Crystal & Symmetry & Method & K0 [GPa] & measured \\
\hline
layered LiFeO₂ & R3̄m & r2SCAN+U & 131 & LiFeO2 (disordered rock salt, Fm-3m): bulk modulus 152.8 GPa (300 K, synchrotron powder XRD) \\
TiMoN₂ & P6̄m2 & DFT (r2SCAN) & 325 & - \\